Calculated properties

## LiPd2Ag in I4/mmm
DFT (r2SCAN) results
atomic volume: 15.0 Å^3/atom

## CuIn2AsS2 in I-4m2
hybrid DFT (HSE06) results
calculated band-gap energy: 0.67 eV

## Sr2PdSn6 in P-3m1, point defect V_Sr (q = 0), under strontium-rich conditions
DFT (r2SCAN) results
defect formation enthalpy ΔHf: 2.25 eV

## K3AuTe in Pnma, neutral K vacancy
DFT (r2SCAN) results
vacancy-induced change in total magnetic moment: 0.98 μB

## TiMoSi in Pnma
DFT (r2SCAN) results
bulk modulus B0: 195 GPa

## CaLaCrTiO6 in Pc
r2SCAN+U, at 300 K with vibrations results
r2SCAN+U volume at 300 K including vibrational effects: 11.66 Å^3/atom

## VZn6 in Fm-3m
r2SCAN+rVV10 results
magnetic moment: 0.22 μB per atom

## Zn3SeS2 in Cc
DFT (r2SCAN) results
crystallographic density Dx: 4.56 g/cm3
ΔE vs. competing phases: 6 meV atom⁻¹
energy of cohesion: 3.06 eV/atom

## Cu2CdSiS4 in Pmn2_1, face: (1 1 0)
a search for surface states (r2SCAN) results
calculated total in-gap energy width of surface states: 0.00 eV
calculated in-gap extent of occupied surface states above the bulk VBM: 0.00 eV
calculated extent of unoccupied surface states into the band gap: 0.00 eV

## CsPrS2 in R-3m
DFT (r2SCAN) results
remark: 4f moments left out
magnetic moment: 0.00 μB per atom

## In3SbS2 in Cmc21
r2SCAN+rVV10 results
enthalpy of formation: -0.36 eV/atom

## germanium monophosphide (GeP) in P6_3/mmc
hybrid DFT (HSE06) results
calculated band-gap energy: 0.88 eV
experiment: GeP (C2/m): band gap = 0.9 eV